DFT results

compound	symmetry	system	functional	remark	result	experiment
trigonal Zn<sub>3</sub>CuO<sub>4</sub>	P3m1	-	MACE-MPA-0 (machine-learned potential)	without LO-TO splitting	top zone-centre optical mode 491 cm-1	-
low-temperature monoclinic barium bismuthate	P2<sub>1</sub>/c	-	r2SCAN	-	V/N 16.6 Å³ per atom	volume = 16.36 Å³/atom (diffraction)
monoclinic MgBaTe<sub>4</sub>	P2<sub>1</sub>/c	-	PBE	-	direction-averaged hole mass m<sub>h</sub> (harmonic mean) 0.430 m0; modulus of rigidity (Hill average) 9.95 GPa; modulus of elasticity (Hill average) 26.69 GPa	-
trigonal AlInCu<sub>2</sub>O<sub>4</sub>	P-3m1	+1.5% biaxial strain parallel to (10-10)	PBE+D3+SOC	-	computed E<sub>g</sub>^dir 1.224 eV	-
cubic TiZrSnSrO<sub>6</sub>	F-43m	-	PBE+U	-	computed VBM–CBM gap 2.61 eV	-
RuCo2Ni2Si10	I4mm	at 12 GPa	PBEsol	-	lattice parameter a 3.705 Å; length of lattice vector c 27.00 Å; D<sub>calc</sub> 5.530 g/cm^3; average nearest-neighbor distance 2.266 Å; shortest Si–X distance (X in the first shell) 2.234 Å; distance from silicon to the furthest atom in its first coordination sphere 2.655 Å	-
monoclinic Hg<sub>3</sub>S<sub>2</sub>Se	Cc	-	MACE-MPA-0 (machine-learned potential)	-	ΔH<sub>f</sub> -0.16 eV per atom	-
Cu3Ti-type SnCu<sub>3</sub>	-	ε_[001] = -1%, uniaxial	PBE+D3(BJ)	-	average DOS within approximately ±0.2 eV of the Fermi level 0.265 states/eV per atom	-
rhombohedral In<sub>2</sub>Cu<sub>3</sub>Ni<sub>3</sub>	R-3m	-	PET-OMat-S (machine-learned potential)	without LO-TO splitting	top zone-centre optical mode 216 cm-1	-
HfZrTi2O8	C222	+3.6% uniaxial strain along [001]	PBE	-	computed E<sub>g</sub>^dir 2.185 eV	-
cubic lithium hydride	Fm-3m	uniaxial strain ∥ [111]: +2%, transverse dimensions constant	LDA	-	mean clamped-ion dielectric constant 4.957	unstrained LiH (Fm-3m): electronic permittivity = 3.6 (table mostly at 300 K)
orthorhombic AlInScN<sub>3</sub>	Imm2	-	PBEsol	-	m<sub>e</sub>* 0.52 m0	-